At the PET-OMat-S (machine-learned potential) level, HfN in Fm-3m (on the lattice of TiN) shows an isotropic shear modulus μ (Hill approximation) of 193.8 GPa, an isotropic Young's modulus in the Voigt–Reuss–Hill (VRH) scheme of 525.6 GPa, a C11 of 1295 GPa, a C12 of 266.8 GPa, a C44 of 86.75 GPa and a Poisson's ratio ν_H in the Hill approximation of 0.356. As measured, unstrained HfN (cubic, Fm-3m) has a shear modulus of 202 GPa and a Poisson's ratio of 0.25. As measured, unstrained HfN (rock salt, Fm-3m) has a Young's modulus of 411 GPa.

According to GGA-PBEsol, BaTiO₃ in C222₁ (+1.6% biaxial strain in the (001) plane) has a hole effective mass (harmonic mean over directions) of 1.766 m_e, a strain energy of 5.267 meV per atom and a ⟨σ_∥⟩ (tension positive) of 4.186 GPa.

According to GGA-PBEsol, Ru in Fm-3m has a volumetric mass density of 12.56 g/cm^3, an average nearest-neighbor distance ⟨d_NN⟩ of 2.663 Å, an a-axis lattice constant of 3.767 Å and a minimum nearest-neighbour distance for Ru of 2.663 Å. Measurements on Ru (hcp, P63/mmc) find a density of 12.4 g/cm³ (293 K).

At the revTPSS level, CuAl2-type CrSb₂ in I4/mcm (spins alternating (100) planes) (remark: doubtful: it includes the strain energy of another functional's geometry) shows an E − E(FM start) of 58.11 meV per Cr atom.

According to PET-OMat-S (machine-learned potential), RuCo3GeSi3 in R3 has an isotropic shear modulus μ (Hill approximation) of 94.33 GPa, an isotropic Young's modulus in the Voigt–Reuss–Hill (VRH) scheme of 243.9 GPa, a C11 of 316.5 GPa, a C12 of 129.6 GPa, a C13 of 133.0 GPa and a C33 of 344.7 GPa.

According to GGA-PBE, AlTaO₄ in C2/m (+1.5% biaxial strain in the (001) plane, other dimensions held) (remark: doubtful) has a hole effective mass (harmonic mean over directions) of 3.024 m_e.

At the MS2 level, WHfCN in P4/mmm (on the lattice of TiHfCN) shows a N(E) within ~0.2 eV of E_F of 0.492 states/eV per atom and an average Fermi velocity of 6.467 10⁵ m/s.

At the GFN1-xTB (tight binding) level, ordered Si₀.₅Ge₀.₅ in Imm2 (-2% biaxial strain in the (001) plane) (remark: without LO-TO splitting) shows a highest Γ-point phonon frequency of 456 cm-1. When Si0.5Ge0.5 (diamond-type random alloy, Fd-3m) is measured, the highest zone-centre phonon is 490 cm⁻¹ (film, 300 K, Raman scattering).

According to GGA-PBEsol, GeSn2N4 in R3m (remark: without LO-TO splitting) has a highest Γ-point phonon frequency of 787 cm-1.

At the PBEsol+D3(BJ) level, wurtzite GeC in P63mc (started as wurtzite) shows a heat of formation of 0.35 eV/atom.

According to r²SCAN+rVV10, NbS₂ in R-3m has a computed bandgap of 0.00 eV. Experiment gives NbS2 (phase not stated) a band gap of 0 eV (a metal, no gap).

According to HSE03, LaScO₃ in Pnma (on the lattice of LaLuO3) has a computed smallest valence-to-conduction band gap at the same k-point of 5.419 eV. Experimentally, unstrained LaScO3 (Pnma) has a band gap of 6.0 eV (onset of optical conductivity).

According to GGA-PBE, GaAl₂B₃N₆ in Cm (-1.5% uniaxial strain along [100]) has a computed bandgap of 4.18 eV.

According to HSE06@PBE, vacancy-ordered double perovskite Rb₂ZrCl₆ has a computed bandgap of 5.32 eV.

According to r²SCAN, TiTe in F-43m has a largest atomic spin magnetic moment of 1.629 μB.

According to GGA-PBEsol, LiF in Fm-3m has a volume per atom of 8.0 Å^3/atom. In experiments on it, the volume is 8.17 Å³/atom (diffraction).

At the optB88-vdW level, Ti₂CS₂ in I4/mmm (+0.5% biaxial strain in the (001) plane) (remark: doubtful) shows a N(E) within ~0.2 eV of E_F of 0.260 states/eV per atom.

According to GGA-PBEsol, Mn₂ZrTiO₆ in R3 (+2.4% biaxial strain in the (0001) plane) (remark: not the ground state; doubtful) has a strain energy of 11.72 meV per atom.

At the GGA-PBEsol level, YHfFe4 in F-43m (spins ferromagnetic) shows an a-axis lattice constant of 7.000 Å, a volumetric mass density of 9.503 g/cm^3 and an average nearest-neighbor distance ⟨d_NN⟩ of 2.609 Å.

At the GGA-PBE level, MgCdSn₂O₄ in Pm shows a computed smallest valence-to-conduction band gap at the same k-point of 1.241 eV.

According to GGA-PBE, HfZr₂TiO₈ in Cm has a volume per atom of 13.7 Å^3/atom.

At the PBE+U level, CaMn₄BiO₇ in C2 shows a heat of formation of -2.02 eV/atom.

According to GGA-PBEsol, NbHfCSn in R3m (at 1 GPa) has a volume per atom of 18.4 Å^3/atom.

At the GGA-PBEsol level, Mg₂SnSiO₆ in Cc shows a computed smallest valence-to-conduction band gap at the same k-point of 2.201 eV.